Calculated properties

With GW (G0W0 from r²SCAN), we obtain for SiSn in P-3m1, trigonal (+2% uniaxial strain along [11-20]) (remark: doubtful) a computed band-gap energy of 0.6 eV.
With PBEsol, we obtain for Ti4SnSiC2 in P-6m2 (+1% uniaxial strain along [11-20]) an atomic volume of 14 Å3/atom.
With PBEsol, we obtain for ZrPtSi in Pnma, orthorhombic an atomic volume of 16 Å3/atom. Experiment gives it a volume of 16.17 Å³/atom (295 K, diffraction).
Calculations on NiAg<sub>3</sub>O<sub>6</sub> in Cmmm, orthorhombic (on the lattice of NiCu3O6) with MS0 yield a computed band-gap energy of 0.0 eV.
Calculations on IrCo<sub>2</sub>Ni<sub>8</sub> in C2/m, monoclinic with PET-OMat-S (machine-learned potential) (remark: without LO-TO splitting) yield a maximum zone-center phonon frequency (no LO-TO splitting) of 264 1/cm.
Calculations on CsTlIn<sub>2</sub>Cl<sub>4</sub> in P2/m, monoclinic with r2SCAN yield an atomic volume of 35 Å3/atom.
Calculations on Ti<sub>4</sub>Ag<sub>3</sub>AuZn<sub>8</sub> in I4/mmm, tetragonal with MS0 yield a D(E) averaged from about 0.4 eV below to about 0.4 eV above E<sub>F</sub> of 0.852 states/eV per atom.
Calculations on Na<sub>2</sub>AuGaF<sub>6</sub> in C2/m, monoclinic (-0.5% biaxial strain in the (100) plane) with HSE06 yield an atomic volume of 15 Å3/atom.
With LDA, we obtain for L10 RhMn an atomic volume of 12 Å3/atom. In the lab, it shows a volume of 13.75 Å³/atom (diffraction).
Calculations on Ga<sub>2</sub>O<sub>3</sub> in Pnma, orthorhombic (+2.25% uniaxial strain along [100], other dimensions held) with rev-vdW-DF2 yield a reciprocal of the direction-averaged inverse hole effective mass of 3.577 m₀, a total energy per atom referenced to zero strain of 4.472 meV atom⁻¹ and an axial stress under uniaxial loading (tensile positive) of 5.779 GPa.
With rVV10, we obtain for UCu2Si2 in P4/nmm a D(E) averaged from about 0.2 eV below to about 0.2 eV above E<sub>F</sub> of 1.106 states/eV per atom, a spin polarization near the Fermi level of 70.32 % and a largest atomic spin magnetic moment of 1.929 Bohr magnetons. In the lab, UCu2Si2 (I4/mmm) shows an ordered moment of 2 μB (for U, neutron powder diffraction).
Calculations on La2Cu2AlGa5 in Amm2 (+2.4% uniaxial strain along [001]) with PBEsol yield an atomic volume of 19 Å3/atom.
With PBEsol, we obtain for Mg<sub>3</sub>Zn<sub>2</sub>Se<sub>2</sub>Te<sub>3</sub> in Imm2, orthorhombic (remark: doubtful) a reciprocal of the direction-averaged inverse hole effective mass of 0.353 m₀.
Calculations on Ti<sub>3</sub>MoCoAl<sub>5</sub> in P4mm, tetragonal with PBEsol yield a formation energy from the elements of -0.4 eV atom⁻¹.
With r2SCAN, we obtain for KAsTe<sub>3</sub> in Immm, orthorhombic a formation energy from the elements of -0.3 eV atom⁻¹.
Calculations on AlAsO4 in C2221 with HSEsol yield a computed band-gap energy of 6.1 eV.
With PBEsol, we obtain for Au<sub>7</sub>Cu in I4/mmm, tetragonal a bulk modulus of 174 GPa.
Calculations on Pt<sub>2</sub>CuAgGa<sub>4</sub> in Pm, monoclinic (on the lattice of Pt2AgAuGa4) with HSE12s yield a D(E) averaged from about 0.2 eV below to about 0.2 eV above E<sub>F</sub> of 0.235 states/eV per atom.
With r2SCAN, we obtain for TiFe<sub>2</sub>Sn in P4/mmm, tetragonal a lowest optical-branch frequency at the BZ center (negative for an imaginary mode) of 157.1 1/cm.
Calculations on HgAlInSe<sub>2</sub>Te<sub>2</sub> in C2, monoclinic with MACE-MPA-0+D3(BJ) (machine-learned potential) yield a lowest optical-branch frequency at the BZ center (negative for an imaginary mode) of 37.68 1/cm.
With MACE-MPA-0 (machine-learned potential), we obtain for Pt<sub>5</sub>Cu in P-62m, hexagonal a bulk modulus of 209 GPa.
With HSE06, we obtain for VMoBr6 in R-3 a crystal density of 4.895 g cm⁻³, an average nearest-neighbor distance of 2.563 Å, a lattice constant a of 6.491 Å, a unit cell dimension c of 17.46 Å and an average Br-site bond length (2 nearest neighbors) of 2.581 Å.
With HSE06, we obtain for Fe3Ni2 in R-3m a computed band-gap energy of 0.0 eV.
Calculations on YCuO<sub>3</sub> in Pm-3m, cubic with PBEsol+DMFT yield a maximum long-time d-shell magnetic moment in the paramagnetic phase of 0.092 Bohr magnetons, a highest instantaneous on-site magnetic moment of the d electrons of 0.951 Bohr magnetons and a mass enhancement factor of 1.291.